First-principles data

| compound | symmetry | case | method | remark | result | measured |
|---|---|---|---|---|---|---|
| dihafnium nitride (Hf₂N) | No. 164 | - | HSE | - | average DOS within approximately ±0.2 eV of the Fermi level 0.519 states/eV per atom; Fermi-surface average of vF 4.123 10⁵ m/s | - |
| SrPb2F6 | Immm | - | HISS+SOC | - | calculated direct band gap 6.473 eV | - |
| NbRu₇ | No. 42 | - | WC | - | average DOS within approximately ±0.2 eV of the Fermi level 0.881 states/eV per atom | - |
| BaAg₂Si₂ | No. 139 | - | optB86b-vdW | - | average DOS within approximately ±0.2 eV of the Fermi level 0.371 states/eV per atom | - |
| CdZnO₂ | No. 31 | - | PET-MAD-S 1.6 (machine-learned potential) | - | average κL at room temperature 9.038 W/(m K); isotopically pure lattice thermal conductivity κ_pure at room temperature, averaged over x, y and z 9.315 W/(m K) | - |
| CsRbSF6 | P3m1 | - | GGA-PBEsol | - | V/N 17.2 Å3/atom | - |
| TaTi₃C₂ | No. 164 | - | GAM | - | average DOS within approximately ±0.4 eV of the Fermi level 0.789 states/eV per atom; ΔE_mix vs. P3̄m1 Ti₂C and P3̄m1 Ta₂C 18.62 meV per atom | - |
| rutile molybdenum(IV) oxide | No. 136 | - | r²SCAN | - | V/N 11.4 Å3/atom | volume 11.02 Å³/atom (diffraction) |
| magnesium monosulfide (MgS) | No. 160 | on the lattice of MgSe | mBJ | - | calculated E_gap 4.36 eV | - |
| alpha-platinic oxide | No. 186 | +2% biaxial strain in the (0001) plane, other dimensions held | GW (G0W0@r2SCAN) | - | calculated direct band gap 3.220 eV | - |
| Zr₃SSe₅ | No. 156 | at 2 GPa | r2SCAN+D3(BJ) | - | volume change -5.197 % | - |
| Al₄PAs₂Sb | No. 115 | - | GGA-PBEsol | - | stiffness matrix element C33 101.4 GPa; stiffness matrix element C44 47.22 GPa; Poisson's ratio νH in the Hill approximation 0.274; Vickers hardness HV from an empirical formula 5.617 GPa; polycrystalline longitudinal sound velocity 5.761 km s⁻¹; polycrystalline shear wave velocity 3.214 km s⁻¹ | - |
| Zn₃HgSSeTe₂ | No. 8 | - | PET-OMAD-S (machine-learned potential) | - | V/N 25.7 Å3/atom | - |
| Sb₂InGaS₆ | No. 146 | - | HSE | - | V/N 24.0 Å3/atom | - |
| AlIn₃Sn₂S₂ | No. 5 | - | HSE | - | calculated E_gap 0.49 eV | - |
| SrHgSi | No. 194 | - | LDA | - | lowest q = 0 optical phonon frequency ν_opt (minus sign if imaginary) 26.76 cm^-1 | - |
| NaAgTiF₆ | No. 149 | - | SevenNet-l3i5+D3(BJ) (machine-learned potential) | - | bulk modulus 32 GPa | - |
| Mg₅S₄Se | No. 139 | - | AM05 | - | formation enthalpy -1.34 eV atom⁻¹ | - |
| LaRu₂Si₂N | No. 139 | - | GGA-PBEsol | without LO-TO splitting | maximum zone-center phonon frequency (no LO-TO splitting) 983 cm^-1 | - |
| SnGe₃Se₃Te | No. 6 | -1.6% biaxial strain in the (001) plane | rVV10 | - | strain energy 3.110 meV per atom; mean in-plane stress σ∥ (positive = tensile) -1.161 GPa | - |
| In₄AlPAs₄ | No. 119 | - | PET-OMAD-S (machine-learned potential) | without LO-TO splitting | maximum zone-center phonon frequency (no LO-TO splitting) 343 cm^-1 | - |
| YTi₅Al₄ | No. 123 | on the lattice of YSc5Al4 | BEEF-vdW | - | magnetic moment per atom 0.35 μ_B/atom | - |
| LaYAg₂ | No. 38 | - | GGA-PBEsol | - | lowest q = 0 optical phonon frequency ν_opt (minus sign if imaginary) 74.75 cm^-1; λe-ph 0.637; conduction-electron mean free path at room temperature 2.860 nm | - |
| SnCd₃SSe₃ | No. 160 | - | r²SCAN | - | formation enthalpy -0.60 eV atom⁻¹ | - |
| In3P2As | Imm2 | - | PET-MAD-S 1.6 (machine-learned potential) | - | ΘD (elastic) 262.2 K | - |
| L10 manganese aluminum | - | +1% uniaxial strain along [100], other dimensions held | BEEF-vdW | - | lowest q = 0 optical phonon frequency ν_opt (minus sign if imaginary) 279.1 cm^-1 | - |
| Ba₂AgAu₄Bi₃ | No. 115 | - | GGA-PBEsol | - | average DOS within approximately ±0.2 eV of the Fermi level 0.304 states/eV per atom | - |
| Ga2O3 | R3m | - | r²SCAN | doubtful | κL along the c axis at room temperature 7.640 W/(m K) | Ga2O3 (β, C2/m): thermal conductivity 21 W/(m K) |
| SrCoSi | P4/nmm | - | TPSS | - | formation enthalpy -0.45 eV atom⁻¹ | - |
| elemental gallium (Ga) | No. 63 | - | PET-OMat-S (machine-learned potential) | doubtful: it relaxed to a cell whose proportions differ from the given one's by over 8% | lowest q = 0 optical phonon frequency ν_opt (minus sign if imaginary) 48.75 cm^-1 | - |
| PbMnF₆ | No. 148 | - | GGA-PBEsol | - | formation enthalpy -2.39 eV atom⁻¹ | - |
| RuPdNi2Si8 | P4/mmm | - | PET-OMat-S (machine-learned potential) | - | V/N 14.4 Å3/atom | - |